Simulation summary

| Crystal | Symmetry | Method | Result | measured |
|---|---|---|---|---|
| Li7Ni5O12 | C2 | HSE06 hybrid DFT | maximum absolute local magnetic moment on Ni (atomic-sphere integration) 1.69 μ_B; maximum absolute local magnetic moment on O (atomic-sphere integration) 0.11 μ_B | - |
| FeBaO2Br | No. 12 | HSE06 hybrid DFT | maximum absolute local magnetic moment on Fe (atomic-sphere integration) 3.87 μ_B; maximum absolute local magnetic moment on O (atomic-sphere integration) 0.13 μ_B | - |
| NiCaLi2F6 | No. 146 | HSE06 hybrid DFT | maximum absolute local magnetic moment on Ni (atomic-sphere integration) 1.76 μ_B | - |
| Cu2LuO4 | No. 15 | HSE06 hybrid DFT | maximum absolute local magnetic moment on Cu (atomic-sphere integration) 0.70 μ_B | - |
| MnCsI2Cl | No. 123 | HSE06 hybrid DFT | maximum absolute local magnetic moment on Mn (atomic-sphere integration) 4.44 μ_B | - |
| CrLa2SbO7 | No. 74 | HSE06 hybrid DFT | maximum absolute local magnetic moment on Cr (atomic-sphere integration) 2.55 μ_B | - |
| RuRbCsO4 | No. 11 | HSE06 hybrid DFT | maximum absolute local magnetic moment on Ru (atomic-sphere integration) 0.83 μ_B; maximum absolute local magnetic moment on O (atomic-sphere integration) 0.18 μ_B | - |
| Hf2LaBa3O9 | No. 164 | HSE06 hybrid DFT | maximum absolute local magnetic moment on O (atomic-sphere integration) 0.14 μ_B | - |
| barium manganese tetrafluoride (BaMnF4) | No. 141 | HSE06 hybrid DFT | maximum absolute local magnetic moment on Mn (atomic-sphere integration) 4.08 μ_B | BaMnF4 (Cmc21): ordered moment = 4.8 μB (for Mn, neutron diffraction) |
| K2O2Cl | No. 139 | HSE06 hybrid DFT | maximum absolute local magnetic moment on O (atomic-sphere integration) 0.31 μ_B | - |
| YSc2IrO8 | Cmmm | HSE06 hybrid DFT | maximum absolute local magnetic moment on Ir (atomic-sphere integration) 0.87 μ_B; maximum absolute local magnetic moment on O (atomic-sphere integration) 0.23 μ_B | - |
| CsKFeCl4 | P21 | HSE06 hybrid DFT | maximum absolute local magnetic moment on Fe (atomic-sphere integration) 3.46 μ_B | - |